Simulation summary

With HSE06, we obtain for Rb2SiSb2 [Ibam, orthorhombic] a calculated band gap Eg of 1.2 eV. With HSE06, we obtain for Sn2CdO2I2 [C2/m, monoclinic] a calculated band gap Eg of 2.3 eV. Calculations on Zr2InN [R3m, rhombohedral] with PET-OMAD-S (machine-learned potential) yield a bulk elastic modulus of 128 GPa. With PBEsol, we obtain for Li9NS3 [Pm-3m, cubic] a median energy of optical transitions of 6.453 eV. Calculations on α-CF4 [C2/c] (at 2 GPa) with HSE06+D3 yield a lattice parameter a of 8.120 Å, a b-axis lattice constant of 4.051 Å, a c-axis length of 7.874 Å, a ρ_calc of 2.577 g/cm^3, an average distance from each atom to its closest neighbor of 1.324 Å and a smallest first-neighbour distance of carbon of 1.323 Å. Experimentally, CF4 (C2/c) has a = 8.435, b = 4.32, c = 8.48 Å (diffraction, on the paper's own axes). Calculations on CaNi2Sb2O4Se2 [I4/mmm, tetragonal] (uniaxially strained by +1.2% along [110]) with rev-vdW-DF2 yield a DOS within ~0.4 eV of EF of 0.501 states/eV per atom, an E_strain of 0.979 meV/atom and a stress along the uniaxial loading direction (positive for tension) of 1.795 GPa. With PBEsol, we obtain for rhombohedral LaNiO3 (uniaxially strained by +1.2% along [1-100]) an E_strain of -0.020 meV/atom and a stress along the uniaxial loading direction (positive for tension) of 1.194 GPa. With SevenNet-l3i5+D3(BJ) (machine-learned potential), we obtain for NaYSn2O6 [P4/mmm, tetragonal] (remark: without LO-TO splitting) a highest phonon wavenumber at q = 0 (without LO–TO splitting) of 753 cm^-1. With HSE03, we obtain for Ag8InSn2 [C2/m, monoclinic] a volume per atom of 19 Å^3/atom. Calculations on C6H22Br4N2Sn [P-1] with LDA yield a hole effective mass (harmonic mean over directions) of 2.357 mₑ. With r2SCAN, we obtain for Ir3Co [I4/mmm, tetragonal] (uniaxially strained by +1% along [001]) a DOS within ~0.2 eV of EF of 0.762 states/eV per atom, an average electron speed at the Fermi level of 4.787 10⁵ m/s, a degree of spin polarisation around EF of -16.33 % and a largest local magnetic moment (spin contribution) of 2.067 Bohr magnetons. With r2SCAN, we obtain for Pb3Sn2SSe4 [R3m, rhombohedral] (-4.5% biaxial strain parallel to (0001)) an ε⊥ (normal to the (0001) plane) of 4.651 %. Calculations on KNaSr2Cl6 [R3, rhombohedral] (-0.8% biaxial strain parallel to (10-10)) with PBEsol yield a conduction-band effective mass of 0.43 mₑ. With MS-B86bl, we obtain for Cs2TlCrF6 [Fm-3m, cubic] a largest local magnetic moment (spin contribution) of 2.871 Bohr magnetons. Calculations on Ga7P3As4 [R3m, rhombohedral] with HSEsol yield a calculated lowest direct bandgap of 1.637 eV. With LDA, we obtain for TaCo [Cmcm, orthorhombic] (remark: doubtful: it includes the strain energy of another functional's geometry) a formation enthalpy of -0.3 eV/atom. With PBEsol, we obtain for CoPt2Cu2 [P-3m1, trigonal] (uniaxially strained by -1.2% along [0001]) an average strain perpendicular to the loading direction of 0.315 %. Calculations on MgPtGa [I4mm, tetragonal] with PBEsol yield a volume per atom of 16 Å^3/atom. Calculations on V2GaS4 [I41/amd, tetragonal] (uniaxially strained by -1% along [110]) with r2SCAN yield a volume per atom of 18 Å^3/atom. With r2SCAN, we obtain for WZnAl2 [Pmm2] a ρ_calc of 8.373 g/cm^3, an average distance from each atom to its closest neighbor of 2.713 Å, a lattice parameter a of 2.713 Å, a b-axis lattice constant of 4.629 Å, a c-axis length of 4.787 Å and a minimum distance from W to any other atom of 2.713 Å. Calculations on Eu2AuGe [Fm-3m, cubic] with PBEsol yield a volume per atom of 24 Å^3/atom. Calculations on FeInF6 [R-3m] with HSE06 (remark: not the ground state) yield a largest local magnetic moment (spin contribution) of 4.239 Bohr magnetons. With PBEsol, we obtain for MgZnSiAl2 [I4mm, tetragonal] (uniaxially strained by +1% along [110]) a reflectance at 589 nm of 68.12 %, a n at 589 nm of 5.189, an extinction coefficient k at 589 nm of 5.176 and an extinction coefficient k at 193 nm of 2.116. Calculations on Pt7GeSi6 [P4/mmm, tetragonal] with BEEF-vdW yield a DOS within ~0.4 eV of EF of 0.373 states/eV per atom.